2H-germanium, (11-20) surface plane, H-terminated 10.0 Å slab by HSEsol => calculated band gap 1.71 eV
rock-salt NaBr (Fm-3m), (001) surface, 11.8 Å film by r²SCAN (remark: doubtful: it includes the strain energy of another functional's geometry) => surface energy 0.17 J/m2 [lab value: surface energy = 0.178 J/m² ((001) face, extrapolated to 0 K, cleavage or contact angle)]
LiLa2RuO6 (P21/c), (010) surface, 5.8 Å film by PET-OMat-S (machine-learned potential) (remark: not the ground state) => surface energy 1.05 J/m2
Hg2SSe (Cm), (010) surface plane, 8.5 Å thin film by PBE => electron affinity 4.55 eV
WSSe (P-3m1), ultrathin sheet, 4-layer by vdW-DF-cx => calculated band gap 0.83 eV [lab value: WSSe (P3m1): optical gap = 1.84 eV (film, 1 layer, photoluminescence band centre)]
Si4Ge3C (P-43m) by PBEsol => density 3.964 g/cm³, mean distance to the nearest neighbour 2.142 Å, lattice constant a 5.234 Å, mean distance from C to its 4 nearest neighbours 2.009 Å, mean distance from Ge to its 4 nearest neighbours 2.364 Å
Bi2S2ICl (Pmn2_1) by HSE06@PBE => calculated band gap 2.57 eV
niobium hemicarbide, (10-10) surface slab, ca. 8 Å thick by rSCAN => density of states within about 0.2 eV of the Fermi level 0.765 states/eV per atom
ZrSi3O8 (Cmmm) by HSE06@PBE => calculated band gap 5.11 eV
Ti2IrPdSi4 (Pm), neutral Ir vacancy, 32-atom cell by PBEsol => density of states within about 0.4 eV of the Fermi level 0.505 states/eV per atom
β-brass (CuZn) by PBE => lattice constant a 2.967 Å, density 8.199 g/cm³, mean distance to the nearest neighbour 2.569 Å, shortest distance between two atoms 2.569 Å [lab value: a = 2.94 Å (β', B2, phase below 450 °C), density = 8.32 g/cm³ (zhanghengite, calculated from X-ray cell)]
Al5P2As3 (Cm) by r²SCAN (remark: doubtful: it includes the strain energy of another functional's geometry) => formation energy -0.67 eV/atom